Calculated properties

According to SevenNet-l3i5 (machine-learned potential), TiNbZr4Zn6 (space group I4/mmm) (remark: doubtful: it relaxed to a cell whose proportions differ from the given one's by over 8%) has a cell volume per atom of 17.8 Å^3/atom.
At the WC level, rubidium cadmium chloride (space group P63/mmc) shows a computed min. direct gap of 3.470 eV.
According to SevenNet-0 (machine-learned potential), Ga4PAs2Sb (space group I-4) (-1% uniaxial strain parallel to [110]) (remark: without LO-TO splitting) has a highest optical phonon frequency at Γ of 304 cm-1.
At the HSE06 level, VAl5 (space group P6322) (remark: doubtful: it includes the strain energy of another functional's geometry) shows a ΔEf of -0.18 eV per atom.
According to PBEsol, Ta2CrRu (space group Fm-3m) has an electronic DOS in a window of about ±0.2 eV centered on the Fermi energy of 0.312 states/eV per atom and a mean carrier speed at the Fermi energy of 4.423 10⁵ m/s.
According to OFR2, MgSn5 (space group P-62m) (+2.25% uniaxial strain parallel to [0001]) has an electronic DOS in a window of about ±0.2 eV centered on the Fermi energy of 0.502 states/eV per atom.
At the HSE06 level, Ta3AlC2 MAX phase (remark: without LO-TO splitting) shows a highest optical phonon frequency at Γ of 724 cm-1.
At the r2SCAN level, silicon disulfide (space group Pna21) (+0.75% isotropic strain within the (001) plane) shows a cell volume per atom of 22.5 Å^3/atom. When unstrained SiS2 (I-42d) is measured, the volume is 21.34 Å³/atom (diffraction).